Formula	Space group	Case	Functional	Result	measured
Li3Ni3AgO8	R-3m, #166	+2% (0001) biaxial strain	DFT (PBEsol)	strain component in the direction normal to (0001) -1.560 %	-
ordered CsPbCl1.5Br1.5	P-4m2, #115	+1% (001) biaxial strain	HSE06@PBE	calculated direct band gap 2.251 eV	unstrained CsPbCl1.5Br1.5 (alloy, Pnma): band gap = 2.72 eV
Hg4SSeTe2	R3m	-	PET-OMAD-S (machine-learned potential)	E_f -0.14 eV atom⁻¹	-
WTe2	R3m, #160	-	GW (G0W0@PBE)	calculated direct band gap 1.347 eV	-
In4GaAlP6	Cm, #8	+3% axial strain along [100] at fixed cross-section	rVV10	hole effective mass (harmonic mean over directions) 0.145 m_0	-
NiAg2Cu4	I4mm, #107	-4.5% (001) biaxial strain	DFT (LDA)	average DOS within approximately ±0.2 eV of the Fermi level 0.402 states/eV per atom	-
Mn5FeSn2	Amm2	at 5 GPa	AM05	average DOS within approximately ±0.2 eV of the Fermi level 0.861 states/eV per atom; spin polarisation in the vicinity of the Fermi level 32.59 %; largest single-site spin moment (m_max) 1.674 Bohr magnetons	-
ordered Sr0.5Ca0.5HfO3	I-42m, #121	-	MACE-MPA-0 (machine-learned potential)	lowest zone-centre optic mode frequency (negative when imaginary) -127.4 cm^-1	-
Ga2SbBi	P4mm, #99	-	PBE+D3(BJ)	ρ_calc 7.859 g/cm3; mean nearest-neighbour (NN) spacing 2.874 Å; unit cell dimension a 4.617 Å; c 4.660 Å; ⟨dNN⟩ (Ga site, 12-fold coordination) 3.293 Å	-
PbTiO2Se	P4/mmm	-	DFT (r2SCAN)	average volume per atom 16.5 Å³/atom	-
Li2CoGeO4	P2/m, #10	-	WC	magnetic moment per atom 0.37 Bohr magnetons per atom	-
KSbO2	R-3m	-	DFT (PBE)	average volume per atom 17.1 Å³/atom	-